{"compound": "Mo2Ge", "space_group": "P-31m", "method": "GGA-PBEsol", "formation enthalpy [eV atom⁻¹]": 0.39}
{"compound": "thortveitite (Sc2Si2O7)", "space_group": "C2/m", "system": "+3% biaxial strain in the (100) plane", "method": "LDA", "cell volume per atom [Å³/atom]": 11.6, "experimental value": "unstrained Sc2Si2O7 (C2/m): volume = 11.47 Å³/atom (diffraction)"}
{"compound": "tetragonal Y4InZn intermetallic", "space_group": "P4/mmm, no. 123", "system": "with the lattice vectors of Y4AuZn", "method": "rSCAN", "electronic DOS in a window of about ±0.2 eV centered on the Fermi energy [states/eV per atom]": 1.093}
{"compound": "tetragonal KRbRuS2Cl4", "space_group": "I-4m2, no. 119", "method": "GGA-PBEsol", "cell volume per atom [Å³/atom]": 24.4}
{"compound": "tetragonal calcium silver germanide Ca3Ag2Ge", "space_group": "P4/mmm, no. 123", "method": "HSE", "cell volume per atom [Å³/atom]": 25.3}
{"compound": "cubic beryllium mercury telluride BeHg3Te4", "space_group": "P-43m, no. 215", "method": "HSE", "cell volume per atom [Å³/atom]": 31.6}
{"compound": "monoclinic Cs2K3NaH4F2", "space_group": "C2, no. 5", "system": "+1.5% (001) biaxial strain", "method": "LDA (VWN)", "calculated bandgap energy [eV]": 2.73}
{"compound": "hexagonal Zr6Si2Al", "space_group": "P-62m, no. 189", "method": "PET-OMAD-S (machine-learned potential)", "bulk elastic modulus [GPa]": 111}
{"compound": "tetragonal calcium aluminum nitride Ca3AlN3", "space_group": "P4/mmm, no. 123", "system": "uniaxial strain ∥ [001]: +1%", "method": "GGA-PBEsol", "calculated bandgap energy [eV]": 0.00}
{"compound": "antiperovskite La3InO", "system": "external pressure of 1 GPa", "method": "r²SCAN", "calculated bandgap energy [eV]": 0.00, "experimental value": "La3InO (perovskite, Pm-3m) at ambient pressure: band gap = 0 eV (a metal, no gap)"}
{"compound": "rhombohedral Sn4Ge3Pb3", "space_group": "R3m, no. 160", "method": "PET-OMAD-S (machine-learned potential)", "isotropic shear modulus μ (Hill approximation) [GPa]": 15.79, "Young's modulus E in the Hill approximation [GPa]": 41.87, "elastic stiffness constant C11 [GPa]": 63.74, "elastic stiffness constant C12 [GPa]": 29.29, "elastic stiffness constant C13 [GPa]": 25.81, "elastic stiffness constant C33 [GPa]": 71.29}
{"compound": "Mg4CuZn", "space_group": "I422", "method": "HSE", "remark": "doubtful", "electronic DOS in a window of about ±0.2 eV centered on the Fermi energy [states/eV per atom]": 0.263}
{"compound": "tetragonal Na2Li2SSe", "space_group": "P4mm, no. 99", "method": "GGA-PBEsol", "CBM effective mass [m₀]": 0.27}
{"compound": "A15 V3Au", "space_group": "Pm-3n", "system": "+2.4% biaxial strain in the (001) plane, other dimensions held", "method": "r²SCAN", "remark": "without LO-TO splitting", "highest phonon wavenumber at q = 0 (without LO–TO splitting) [cm-1]": 231}
{"compound": "orthorhombic In6P5N", "space_group": "C222, no. 21", "method": "r²SCAN", "cell volume per atom [Å³/atom]": 23.7}
{"compound": "rhombohedral sodium potassium hydride NaKH2", "space_group": "R3m, no. 160", "method": "LMBJ", "CBM effective mass [m₀]": 0.72}
{"compound": "Al2At3", "space_group": "I41/amd", "method": "HSE", "remark": "doubtful", "formation enthalpy [eV atom⁻¹]": -0.18}
{"compound": "CdI2-type SiS2", "space_group": "P-3m1, no. 164", "method": "DSH", "calculated min. direct gap [eV]": 3.307}
{"compound": "tetragonal HfIrAu2 intermetallic", "space_group": "P4/mmm, no. 123", "method": "r²SCAN", "cell volume per atom [Å³/atom]": 17.0}
{"compound": "tetragonal W4Nb3 intermetallic", "space_group": "I4/mmm, no. 139", "method": "PET-OMat-S (machine-learned potential)", "cell volume per atom [Å³/atom]": 17.0}
{"compound": "trigonal GaB2NAs2", "space_group": "P3m1, no. 156", "method": "PET-OMAD-S (machine-learned potential)", "isotropic shear modulus μ (Hill approximation) [GPa]": 95.05, "Young's modulus E in the Hill approximation [GPa]": 230.3, "elastic stiffness constant C11 [GPa]": 279.1, "elastic stiffness constant C12 [GPa]": 66.63, "elastic stiffness constant C13 [GPa]": 46.50, "elastic stiffness constant C33 [GPa]": 321.9}
{"compound": "TlRbHgTe", "space_group": "F-43m", "method": "r²SCAN", "calculated bandgap energy [eV]": 1.58}
{"compound": "BaCd4La", "space_group": "F-43m", "method": "HSE", "formation enthalpy [eV atom⁻¹]": -0.31}
{"compound": "LaY2Sn", "space_group": "P4mm", "method": "r²SCAN", "lowest Γ-point phonon frequency excluding acoustic modes (imaginary reported as negative) [cm-1]": 82.36}